vdW-DF3-opt1 gives Mo2Si3C5 in R3m, no. 160 (-0.5% axial strain in the [0001] direction) a D(E) averaged from about 0.2 eV below to about 0.2 eV above EF of 0.343 states/eV per atom, an E_strain of 0.398 meV/atom and a stress along the uniaxial loading direction (positive for tension) of -2.087 GPa. DFT-PBEsol gives Zr2TeSe6 in C2/m a maximum zone-centre phonon frequency ω_max of the modelled cell of 244.0 cm-1. DFT-r2SCAN gives CdZn2SeTe2 in P3m1 a hole conductivity effective mass (directional harmonic mean) of 0.245 m₀. HISS+SOC predicts that stannite Cu2ZnSiTe4 in I-42m, no. 121 ((100) in-plane biaxial strain of -1.2%) has a calculated direct band gap of 1.286 eV, an E_strain of 1.897 meV/atom and a mean in-plane stress σ∥ (positive = tensile) of -0.960 GPa. Experiment gives unstrained Cu2ZnSiTe4 (stannite, I-42m) a band gap of 1.47 eV (300 K, direct). DFT-HSE06 predicts that CaCoAuGe2 in F222, no. 22 (remark: doubtful) has a mean atomic volume of 19 Å^3/atom. G0W0+BSE predicts that Li7TaO6 in R3, no. 146 (-1.2% axial strain in the [0001] direction) has an exciton binding energy (lowest direct state) of 1.896 eV, a lowest bright exciton energy of 5.287 eV and a RI at 589 nm (incl. excitons) of 1.901. r2SCAN+D3(BJ) gives KLa2NbO6 in C2/m (-1.5% biaxial strain in the (010) plane) a mean atomic volume of 15 Å^3/atom. r2SCAN+rVV10 predicts that w-boron nitride in P63mc, no. 186 (remark: without LO-TO splitting) has an ω_max(Γ) of 1146 cm-1. When BN (hexagonal, AA' stacking, P63/mmc) is measured, the highest zone-centre phonon is 1366 cm⁻¹ (Raman spectroscopy).